HSEsol+SOC gives K2Li2SeTe (P4mm) a computed band gap of 3.02 eV. PET-OMAD-S (machine-learned potential) gives AlLa2Y (P4/mmm) (remark: doubtful: it relaxed to a cell whose proportions differ from the given one's by over 8%; without LO-TO splitting) a highest phonon wavenumber at q = 0 (without LO–TO splitting) of 164 cm-1. GW (G0W0@r2SCAN) gives ordered LiCl0.5I0.5 (I-42d) (biaxially strained by +1.5% in the (001) plane) a computed band gap of 6.95 eV. MS-PBEl predicts that SbGa3N2As2 (P3m1) has a density of states within about 0.2 eV of the Fermi energy of 0.224 states/eV per atom. SevenNet-0 (machine-learned potential) predicts that Ti2NiB2 (P4/mbm) has a bulk elastic modulus of 233 GPa. Hartree-Fock predicts that LiTaRuPb (F-43m) has a computed E_g (direct) of 6.650 eV. DFT (PBEsol) gives MnFeB2 (Amm2) a total magnetic moment per atom of 0.75 μB per atom. Experiment gives MnFeB2 (alloy, Pnma) a saturation moment per atom of 0.6816 μB (magnetometry). DFT (PBEsol) gives La2InGa3Al4 (Amm2) a bulk elastic modulus of 75 GPa.